Computed values

1. Ta<sub>6</sub>W<sub>20</sub>Cu (No. 229), nonmagnetic calculation: DFT (r2SCAN) formation energy 0.02 eV/atom
2. (001)-oriented BeGe<sub>20</sub>Si<sub>10</sub>N<sub>40</sub> surface (No. 6): DFT (r2SCAN) (remark: may be polar) surface energy 1.84 J/m2
3. Mo<sub>3</sub>Au<sub>2</sub>N<sub>2</sub> (No. 164): DFT (r2SCAN) density 13.02 g/cm³, energy above competing phases 101 meV/atom, cohesive energy 4.97 eV/atom, states at Fermi level 0.51 per eV per atom
4. Cu<sub>2</sub>SiF<sub>6</sub> (No. 87): r²SCAN+U formation energy -2.38 eV/atom
5. Ni<sub>5</sub>O<sub>6</sub> (No. 8): r²SCAN+U+rVV10 formation energy -1.05 eV/atom
6. Y<sub>2</sub>MgHfS<sub>6</sub> (No. 14): DFT (r2SCAN) magnetic moment 0.00 μB/atom
7. BaNb<sub>2</sub>O<sub>4</sub> (No. 19): DFT (r2SCAN) formation energy -2.85 eV/atom
8. InGa<sub>2</sub>AlAs<sub>4</sub> (No. 121): HSE06+D3 formation energy -0.41 eV/atom
9. (0001)-oriented Na<sub>3</sub>Hf<sub>3</sub>W<sub>8</sub>N<sub>16</sub> surface (No. 164): r²SCAN+rVV10 surface energy 1.10 J/m2
10. LaAlS<sub>3</sub> (No. 15): r²SCAN+rVV10 magnetic moment 0.00 μB/atom
11. Cs2Cu3Au3S4 (Cm): r²SCAN+rVV10 formation energy -0.47 eV/atom
12. Ti<sub>2</sub>Co<sub>3</sub>Ni<sub>3</sub> (No. 194): DFT (r2SCAN) formation energy -0.30 eV/atom
13. Na<sub>2</sub>ZnGeTe<sub>4</sub> (No. 82): DFT (r2SCAN) magnetic moment 0.00 μB/atom
14. Bi<sub>2</sub>GeTeO<sub>8</sub> (No. 13): DFT (r2SCAN) magnetic moment 0.00 μB/atom
15. (0001)-oriented Hf<sub>2</sub>Pt<sub>2</sub>N surface (No. 164), slab: large: DFT (r2SCAN) adsorption energy of F by r2SCAN -0.07 eV
16. TmI<sub>3</sub> (No. 63): r²SCAN+rVV10 bulk modulus 14 GPa
17. titanite-type CaSi2O5 (C2/c): DFT (r2SCAN) volume 10.0 Å³/atom [experimental value: volume = 10.00 Å³/atom (diffraction)]
18. wolframite-type MnMoO<sub>4</sub> (No. 13): r²SCAN+U shear modulus 40 GPa, Young's modulus 109 GPa
19. (100)-oriented NaSr<sub>15</sub>Ir<sub>8</sub>Ta<sub>8</sub>O<sub>48</sub> surface (No. 82): DFT (r2SCAN) surface energy 1.59 J/m2
20. Rb<sub>2</sub>Y<sub>3</sub>BO<sub>4</sub>N<sub>2</sub> (No. 194): DD-r²SCANH with spin-orbit coupling calculated band gap 5.36 eV
21. Mo<sub>3</sub>C<sub>2</sub> (No. 167): DFT (r2SCAN) formation energy -0.07 eV/atom [experimental value: Mo3C2 (phase not stated): formation enthalpy = -64 kJ/mol]
22. ordered Ge<sub>0.5</sub>Si<sub>0.5</sub> (No. 187): DFT (r2SCAN) bulk modulus 84 GPa
23. KSr<sub>2</sub>Ta<sub>4</sub>Ru<sub>8</sub>Sn<sub>4</sub> (No. 123): r²SCAN+rVV10 shear modulus 35 GPa, Young's modulus 86 GPa
24. Nd3Ni3Sb4 (I-43d): DFT (r2SCAN) (remark: 4f moments left out) magnetic moment 0.00 μB/atom
25. Fe<sub>6</sub>GeTe<sub>3</sub> (No. 176): DFT (r2SCAN) largest atomic moment 2.76 μB, magnetisation 0.97 T, size of the spin polarisation at Fermi level 20 %, lead of parallel spins over the best other order 5 meV per magnetic atom
26. CaY<sub>2</sub>Be<sub>2</sub>Si<sub>2</sub>O<sub>10</sub> (No. 14): DFT (r2SCAN) calculated band gap 5.52 eV
27. Cs<sub>2</sub>Ba<sub>14</sub>Ti<sub>2</sub>O<sub>17</sub> (No. 129): r²SCAN+rVV10 formation energy -2.77 eV/atom
28. Cu<sub>2</sub>Nb<sub>2</sub>Se<sub>3</sub>S (No. 19): r²SCAN+rVV10 formation energy -0.79 eV/atom
29. CaSi2B2O8 (Pnma): DD-r²SCANH calculated band gap 9.90 eV
30. RaIr2P2 (P3221): DFT (r2SCAN) volume 20.3 Å³/atom
31. SrCdAs2 (Pnma): r²SCAN+rVV10 formation energy -0.78 eV/atom
32. CuSc<sub>3</sub>O<sub>6</sub> (No. 146): DFT (r2SCAN) volume 11.1 Å³/atom